Calculations on Fe5Ni2 [C2/m] (-2.4% biaxial strain in the (001) plane) with PBE yield an a-axis length of 16.38 Å, a b-axis length of 3.841 Å, a c-axis length of 2.490 Å, a mass density of 8.441 g/cm^3, an average nearest-neighbour interatomic distance of 2.392 Å and a shortest bond length from Fe to its first coordination sphere of 2.380 Å.
With r²SCAN, we obtain for hexagonal Ta₂Nb₂VMoN₆ [P6̄] (+2% uniaxial strain parallel to [0001]) an a-axis length of 5.135 Å, a c-axis length of 5.844 Å, a mass density of 9.689 g/cm^3, an average nearest-neighbour interatomic distance of 2.059 Å, a shortest bond length from Nb to its first coordination sphere of 2.160 Å and a longest Nb bond length in the first coordination shell of 2.179 Å.
With r²SCAN, we obtain for orthorhombic NbVO₄ [Cmmm] (+1.5% uniaxial strain parallel to [001]) an a-axis length of 6.519 Å, a b-axis length of 6.617 Å, a c-axis length of 3.064 Å, a mass density of 5.223 g/cm^3, an average nearest-neighbour interatomic distance of 1.985 Å and a shortest bond length from Nb to its first coordination sphere of 1.963 Å.
With PBE, we obtain for monoclinic Sc₂AlGaO₆ [Cm] (biaxial ε∥ = +2.4%, (010) plane) an a-axis length of 12.24 Å, a b-axis length of 3.055 Å, a c-axis length of 6.562 Å, a mass density of 3.996 g/cm^3, an average nearest-neighbour interatomic distance of 1.958 Å and a shortest bond length from Ga to its first coordination sphere of 1.868 Å.
With r²SCAN, we obtain for rhombohedral Ba₂SrWO₆ [R3̄] (+0.5% uniaxial strain parallel to [0001]) an a-axis length of 6.129 Å, a c-axis length of 14.71 Å, a mass density of 6.686 g/cm^3, an average nearest-neighbour interatomic distance of 2.139 Å, a shortest bond length from Ba to its first coordination sphere of 2.699 Å and a longest Ba bond length in the first coordination shell of 3.131 Å.
Calculations on tetragonal potassium hexachlorostannate (biaxial ε∥ = +1.2%, (001) plane) with PBE yield an a-axis length of 7.288 Å, a c-axis length of 10.42 Å, a mass density of 2.457 g/cm^3, an average nearest-neighbour interatomic distance of 2.663 Å, a shortest bond length from Sn to its first coordination sphere of 2.473 Å and a longest Sn bond length in the first coordination shell of 2.478 Å. As measured, unstrained K2SnCl6 (P4/mnc) has a = 7.058, c = 9.978 Å (diffraction). As measured, unstrained K2SnCl6 (cubic, Fm-3m) has a density of 2.71 g/cm³.
Calculations on Ag4Cu3In3 [Amm2] (at 10 GPa) with PBEsol yield an a-axis length of 4.561 Å, a b-axis length of 2.848 Å, a c-axis length of 23.89 Å, a mass density of 10.34 g/cm^3 and an average nearest-neighbour interatomic distance of 2.693 Å.
With PBE+U, we obtain for triclinic Fe₂Mn₃V₄O₁₈ [P1̄] an a-axis length of 4.870 Å, a b-axis length of 7.272 Å and a c-axis length of 8.946 Å.
With PBEsol, we obtain for monoclinic In₂GaN₃ [Pm] an a-axis length of 5.926 Å, a b-axis length of 3.398 Å, a c-axis length of 8.365 Å, a mass density of 6.729 g/cm^3, an average nearest-neighbour interatomic distance of 2.034 Å and a lattice parameter β (conventional cell) of 90.36 degrees.
Calculations on B2 TiRu (biaxial ε∥ = +2.4%, (111) plane) with PBE yield an a-axis length of 3.109 Å, a mass density of 8.241 g/cm^3, an average nearest-neighbour interatomic distance of 2.611 Å, a shortest bond length from Ru to its first coordination sphere of 2.611 Å, a longest Ru bond length in the first coordination shell of 2.719 Å and a strain perpendicular to the (111) plane of -2.139 %. In experiments on unstrained TiRu (B2, Pm-3m), a = 3.067 Å.
Calculations on PtSn4 [Ccce] with r²SCAN yield an a-axis length of 6.469 Å, a b-axis length of 11.53 Å, a c-axis length of 6.435 Å, a mass density of 9.274 g/cm^3 and an average nearest-neighbour interatomic distance of 2.801 Å. As measured, it has a = 6.421, b = 11.359, c = 6.377 Å (orthorhombic PtSn4 type, single crystal, 300 K, Ccca setting, single-crystal X-ray diffraction, on the paper's own axes).
Calculations on monoclinic AlB₇N₈ [Cm] (at 1 GPa) with PBE+D3(BJ) yield an a-axis length of 13.71 Å, a b-axis length of 2.564 Å, a c-axis length of 8.875 Å, a mass density of 2.423 g/cm^3, an average nearest-neighbour interatomic distance of 1.460 Å and a shortest bond length from N to its first coordination sphere of 1.387 Å.
Calculations on monoclinic VBrCl [Cm] with PBE+D3(BJ) yield an a-axis length of 6.046 Å, a b-axis length of 3.676 Å, a c-axis length of 6.009 Å, a mass density of 4.137 g/cm^3, an average nearest-neighbour interatomic distance of 2.510 Å and a lattice parameter β (conventional cell) of 91.81 degrees.
With rVV10, we obtain for trigonal NbWTa₂S₃Te₃Se₂ [P3m1] (biaxial ε∥ = -3%, (0001) plane) an a-axis length of 3.392 Å, a c-axis length of 26.71 Å, a mass density of 7.959 g/cm^3, an average nearest-neighbour interatomic distance of 2.601 Å, a shortest bond length from W to its first coordination sphere of 2.573 Å and a longest W bond length in the first coordination shell of 2.747 Å.
Calculations on double perovskite MgLa₂TiO₆ (+3% uniaxial strain parallel to [100]) with PBE yield an a-axis length of 5.745 Å, a b-axis length of 5.601 Å, a c-axis length of 9.710 Å, a mass density of 5.869 g/cm^3, an average nearest-neighbour interatomic distance of 2.080 Å and a shortest bond length from O to its first coordination sphere of 1.972 Å. Measurements on MgLa2TiO6 (P21/c) find a = 5.564 Å (powder XRD, on the paper's own axes).
With LDA, we obtain for PbBi2SnO6 [R3] an a-axis length of 5.969 Å, a c-axis length of 14.67 Å, a mass density of 9.246 g/cm^3 and an average nearest-neighbour interatomic distance of 2.167 Å.
With r²SCAN, we obtain for Ba3ZrTi2O9 [Pmm2] (-1% uniaxial strain along [001]) an a-axis length of 4.085 Å, a b-axis length of 12.13 Å, a c-axis length of 4.117 Å, a mass density of 6.047 g/cm^3, an average nearest-neighbour interatomic distance of 2.126 Å and a shortest bond length from O to its first coordination sphere of 1.837 Å.
With r2SCAN+rVV10, we obtain for SnGeSe2 [P4mm] an a-axis length of 4.967 Å, a c-axis length of 4.219 Å, a mass density of 5.572 g/cm^3 and an average nearest-neighbour interatomic distance of 2.723 Å.
Calculations on trigonal ordered CdS₀.₅Se₀.₅ [P3m1] with PBE yield an a-axis length of 4.278 Å, a c-axis length of 6.987 Å, a mass density of 5.035 g/cm^3 and an average nearest-neighbour interatomic distance of 2.593 Å.
Calculations on In2Al3As2Sb3 [Cm] with PBEsol yield an a-axis length of 14.25 Å, a b-axis length of 4.321 Å, a c-axis length of 10.61 Å, a mass density of 4.822 g/cm^3, an average nearest-neighbour interatomic distance of 2.590 Å and a lattice parameter β (conventional cell) of 119.5 degrees.
With PBEsol, we obtain for MgCu3O4 [Cm] (at 5 GPa) an a-axis length of 11.75 Å, a b-axis length of 3.154 Å, a c-axis length of 5.344 Å, a mass density of 5.286 g/cm^3, an average nearest-neighbour interatomic distance of 1.905 Å and a Cu-site bond length averaged over the 4 nearest neighbours of 1.922 Å.
With PBEsol, we obtain for orthorhombic Ga₂AlAs₃ [Imm2] an a-axis length of 4.028 Å, a b-axis length of 12.07 Å, a c-axis length of 5.681 Å, a mass density of 4.705 g/cm^3, an average nearest-neighbour interatomic distance of 2.461 Å and a shortest bond length from As to its first coordination sphere of 2.458 Å.
Calculations on tetragonal calcium hydride bromide [P4/nmm] with PBE+D3(BJ) yield an a-axis length of 3.824 Å, a c-axis length of 7.778 Å, a mass density of 3.532 g/cm^3, an average nearest-neighbour interatomic distance of 2.532 Å, a shortest bond length from Ca to its first coordination sphere of 2.296 Å and a longest Ca bond length in the first coordination shell of 2.296 Å. Measurements on it find a = 3.85, c = 7.859 Å (PbFCl type) and a density of 3.38 g/cm³ (PbClF type, 298 K).
With PBEsol, we obtain for orthorhombic Pt₃Pd [Cmmm] an a-axis length of 5.534 Å, a b-axis length of 7.800 Å, a c-axis length of 2.753 Å, a mass density of 19.33 g/cm^3 and an average nearest-neighbour interatomic distance of 2.753 Å.